[HSE06] Mo3C2Si (P63/mmc), Nb substituting for Mo (6-fold site), 1 in 24 (remark: doubtful: the cells may differ in a second way, such as a distortion that only some of them made, so their differences needn't come from the stated change): energy of substitution = -2.05 eV
[LDA] TiRuCoAl (F-43m) (remark: doubtful): density of electronic states g(E) within roughly 0.2 eV on either side of the Fermi level = 0.097 states/eV per atom
[rVV10+SOC] TiAuAl(110) surface (I4mm), 10.4 Å thick film: density of electronic states g(E) within roughly 0.2 eV on either side of the Fermi level = 0.795 states/eV per atom
[PBEsol] Mg2HgZn3S6 (Cm), neutral Zn vacancy defect (site 3 of 3), 36-atom simulation cell, with respect to the elemental phases: ΔE_f = 3.75 eV
[r2SCAN] Co2NiCu3Al6 (P1), Mg-for-Cu substitution (site 2 of 3), substituted fraction x = 1/9: density of electronic states g(E) within roughly 0.4 eV on either side of the Fermi level = 0.290 states/eV per atom, spin polarization near E_F = -10.74 %, largest local magnetic moment (spin contribution) = 0.860 μB
[r2SCAN] TaMoN2 (P-3m1), (11-20) surface, 7.2 Å film: electron work function = 3.79 eV
[r²SCAN+D3(BJ)] CdBiS2Cl (C2/m): calculated maximum bandgap in the neighbourhood of the Fermi energy = 2.192 eV, calculated E_LUMO − E_HOMO = 2.192 eV
[DD-r²SCANH] wolframite-type ScNbO4, Mn-for-Nb substitution, substituted fraction x = 1/4: calculated maximum bandgap in the neighbourhood of the Fermi energy = 2.465 eV, calculated E_LUMO − E_HOMO = 1.159 eV, total spin magnetic moment of the cell = 2 μB, largest local magnetic moment (spin contribution) = 2.765 μB; vs observed: ScNbO4 (P2/c): optical gap 4.8 eV (from a fit with excitons, not a Tauc plot, at room temperature, by diffuse reflectance, on a powder)